With DD-r²SCANH, we obtain for InAl4P3As2 [Imm2] ((001) in-plane biaxial strain of -2.4%) a calculated band gap of 2.25 eV. With LDA, we obtain for K3NbO4 [Imm2] a calculated band gap of 2.83 eV. Calculations on Nb3CuAg [I4mm] with HISS yield a calculated band gap of 0.00 eV. With r²SCAN+SOC, we obtain for TiTaCo2Si2 [Amm2] ((010) in-plane biaxial strain of -1.2%) a calculated band gap of 0.00 eV. With HSEsol, we obtain for Nb5VC6 [P-3m1] a calculated band gap of 0.00 eV. Calculations on Ca2MgAsClI2 [Pm] with HSE yield a calculated band gap of 1.93 eV. Calculations on InGa3AlAs5 [R3m] with HSE yield a calculated band gap of 0.92 eV. With RS-DDH, we obtain for BFCl2 [Cmcm] (at p = 1.5 GPa) a calculated band gap of 9.02 eV. As measured, GaS (3-layer polytype, R-3m) has a band gap of 2.55 eV (film, room-temperature photoluminescence). With LDA+SOC, we obtain for gallium(II) sulfide [R-3m] (-2% [11-20] uniaxial strain) a calculated band gap of 1.51 eV. Calculations on InAl5As6 [C222] with DD-RSH-CAM yield a calculated band gap of 2.19 eV. With HSE, we obtain for LiAgSe [P6_3/mmc] a calculated band gap of 0.73 eV. Measurements on BiTaO4 (P-1) find a band gap of 2.77 eV (powder, UV-visible diffuse reflectance). Calculations on β-bismuth tantalate with HSE yield a calculated band gap of 4.25 eV. Calculations on MgZn2SSe2 [P3m1] with WC (remark: doubtful: the gap is so narrow that the bands may be crossed or inverted) yield a calculated band gap of 0.04 eV. Calculations on Ba2Sb2O7 [C2/m] with HSE yield a calculated band gap of 4.12 eV. With GGA-PBEsol, we obtain for P2O2Te [I4/mmm] a calculated band gap of 0.00 eV. With PBEsol+D3, we obtain for Zn2CdTeO6 [R3] a calculated band gap of 1.07 eV. Calculations on Ti2PdCu [P4/mmm] (with the lattice vectors of Sc2PdCu) with HSE yield a calculated band gap of 0.00 eV. Calculations on Ca2Al2In [Immm] (with the lattice vectors of Ca2Zn2In) with GGA-PBEsol yield a calculated band gap of 0.00 eV. With HSE, we obtain for Ti6Nb2VZn3 [Cmmm] ((001) in-plane biaxial strain of -1.2%) a calculated band gap of 0.00 eV. Calculations on Cd3Zn4O7 [R3m] with GW (G0W0@r²SCAN) yield a calculated band gap of 0.71 eV. Calculations on boron iodide [P6_3/m] with DD-RSH-CAM yield a calculated band gap of 5.17 eV. With r²SCAN, we obtain for TiNbAu [P4/nmm] (at p = 4 GPa) a calculated band gap of 0.00 eV. With SCAN, we obtain for Y2S2Se [Immm] (on the lattice of Sc2S2Se) a calculated band gap of 1.47 eV. When unstrained ZnTiO3 (R-3) is measured, the band gap is 3.1 eV. With DD-r²SCANH, we obtain for LN-type zinc metatitanate ((0001) in-plane biaxial strain of +1.5%) a calculated band gap of 4.96 eV.